Simulation summary

tetragonal KNi4O8 (space group I4/m); r2SCAN+U; volume: 9.9 Å³ per atom
Na3In2Hf4N8F (space group P-3m1); HSE; volume: 12.6 Å³ per atom
β-HgS; r²SCAN; volume: 26.0 Å³ per atom [observed: volume 25.05 Å³/atom (diffraction)]
tetragonal Mo5Si3 (space group I4/mcm); r²SCAN; volume: 14.2 Å³ per atom [observed: volume 14.17 Å³/atom (diffraction)]
Lu5RhAu9 (space group I4mm); r²SCAN; volume: 19.5 Å³ per atom
rhombohedral ordered RuGe0.75Si0.25 (space group R3), treated as non-magnetic; r²SCAN; volume: 14.0 Å³ per atom
Be3AlN3 (space group P63/mmc); HSE; volume: 7.1 Å³ per atom
monoclinic BiScTe3 (space group C2/c); r2SCAN+D4; volume: 34.1 Å³ per atom
trigonal MgTi2N3 (space group P-3m1); r²SCAN; volume: 9.7 Å³ per atom
trigonal ordered In0.5Ga2.5N2 (space group P3m1); r²SCAN; volume: 13.6 Å³ per atom
hexagonal BeO (space group P6_3mc); r²SCAN; volume: 6.9 Å³ per atom [observed: BeO (P42/mnm): volume 6.97 Å³/atom (diffraction)]
Y3InBi4 (space group Pm-3m); r²SCAN; volume: 31.9 Å³ per atom
CsCl-type VMn; r²SCAN; volume: 13.2 Å³ per atom [observed: volume 12.19 Å³/atom (diffraction)]
tetragonal CuTeCl5 (space group P4/n); r2SCAN+U+rVV10; volume: 25.1 Å³ per atom
Hf4Ta3Mo4Os (space group R3m); r²SCAN; volume: 18.4 Å³ per atom
orthorhombic K2Hg (space group Cmcm); r²SCAN; volume: 54.3 Å³ per atom
Sc3N2Se (space group P63/mmc); r²SCAN; volume: 13.9 Å³ per atom
rhombohedral Ru3Rh (space group R-3m); r²SCAN; volume: 13.6 Å³ per atom
tetragonal YB2C2 (space group P4/mbm); r²SCAN; volume: 10.2 Å³ per atom
alpha-PbO; r2SCAN+rVV10; volume: 19.8 Å³ per atom [observed: volume 19.83 Å³/atom (295 K, diffraction)]
tetragonal BaSnO2S (space group P4/mmm); r2SCAN+rVV10; volume: 17.6 Å³ per atom
trigonal ScSiTe (space group P-3m1); r2SCAN+D4; volume: 24.3 Å³ per atom
orthorhombic CuAuWTe4 (space group Ama2); r²SCAN; volume: 30.7 Å³ per atom
trigonal ordered Zr0.8Ti0.2O (space group P31m); r2SCAN+U; volume: 12.4 Å³ per atom